Calculated properties

compound & symmetry & case & method & remark & V/N [Å³ per atom] & measured \\
\hline
Ti$_{2}$CGe & No. 160 & - & r2SCAN & - & 13.3 & - \\
rubidium dibromoiodide & No. 194 & - & SevenNet-l3i5 (machine-learned potential) & - & 55.5 & - \\
ordered Ba$_{0.25}$Ca$_{0.75}$S & No. 123 & at a pressure of 2 GPa & HSE06 & - & 25.1 & - \\
Ga$_{3}$As$_{2}$Sb & No. 186 & - & r2SCAN & - & 24.8 & - \\
ordered Sr$_{0.5}$Ca$_{0.5}$O & No. 141 & - & rigid-ion Morse (force field) & - & 15.3 & - \\
palladium & No. 225 & ε_[111] = +0.8%, uniaxial & PBEsol & - & 14.6 & unstrained Pd (Fm-3m): volume 14.75 Å³/atom (diffraction) \\
CdMgSSe & No. 31 & - & PET-OMat-S (machine-learned potential) & - & 26.5 & - \\
Hf$_{5}$Ag & No. 123 & - & LDA & - & 20.0 & - \\
GaAlSSe2 & Cc & - & HSE06 & - & 24.5 & - \\
AgLaTe$_{2}$ & No. 166 & - & PET-OMat-S+D3(BJ) (machine-learned potential) & - & 30.2 & - \\
NaAg4Cl5 & I4/mmm & -0.75% uniaxial strain along [001] & HISS+SOC & - & 21.8 & - \\
GeSi$_{2}$ & No. 164 & at a pressure of 1.5 GPa & MS1 & - & 20.5 & - \\
Tl$_{2}$H$_{2}$I$_{3}$Br & No. 42 & biaxially strained by -1% in the (001) plane & HISS & - & 32.7 & - \\
HfSiP$_{2}$ & No. 6 & - & BEEF-vdW & - & 16.6 & - \\
BaSr$_{2}$Pb$_{3}$Se$_{6}$ & No. 12 & - & PET-MAD-S 1.6 (machine-learned potential) & - & 31.2 & - \\
Pt$_{2}$AuLi$_{3}$ & No. 123 & at a pressure of 3 GPa & vdW-DF-C09 & - & 13.3 & - \\
Ti$_{2}$Ni & No. 139 & biaxially strained by +1.2% in the (001) plane & r2SCAN & - & 14.6 & unstrained Ti2Ni (Fd-3m): volume 14.94 Å³/atom (diffraction) \\
Mg$_{3}$Zn$_{3}$SeTe$_{5}$ & No. 156 & - & r2SCAN & - & 30.0 & - \\
Ag$_{4}$Pd$_{4}$Ge & No. 139 & - & HSE06 & - & 16.1 & - \\
A15 Nb$_{3}$Si & No. 223 & ε_[110] = +0.5%, uniaxial & PBEsol & - & 16.2 & unstrained Nb3Si (Pm-3m): volume 18.79 Å³/atom (diffraction) \\
tungsten(VI) oxide & No. 221 & - & SevenNet-l3i5 (machine-learned potential) & - & 14.4 & WO3 (P21/c): volume 13.24 Å³/atom (diffraction) \\
In$_{3}$BN$_{2}$As$_{2}$ & No. 8 & - & PBEsol & - & 17.9 & - \\
CsBrF$_{2}$ & No. 166 & biaxially strained by +0.75% in the (0001) plane & MACE-MPA-0 (machine-learned potential) & - & 25.3 & - \\
delta-gallium(II) selenide & - & ε_[1$\bar{1}$00] = +2%, uniaxial & rVV10 & - & 26.0 & unstrained GaSe (P63mc): volume 24.41 Å³/atom (diffraction) \\
SnWO$_{5}$ & No. 38 & - & r2SCAN & - & 13.9 & - \\
Hg3In3As2PSe3 & Cm & - & HSE06 & - & 28.3 & - \\
TiAuZn$_{4}$ & No. 191 & - & r2SCAN & - & 14.9 & - \\
Fe$_{4}$Co$_{5}$ & No. 139 & - & HSE06 & doubtful: it relaxed to a cell whose proportions differ from the given one's by over 8% & 12.0 & - \\
Sc$_{2}$PdZn & No. 123 & - & r2SCAN & - & 18.1 & - \\
RbMgP3O6 & R3 & - & PBEsol+D3 & - & 15.4 & - \\
CuCdGaS$_{3}$ & No. 8 & - & SOGGA & - & 20.0 & - \\
NbSbS & Immm & - & PET-MAD-S 1.6 (machine-learned potential) & - & 20.3 & - \\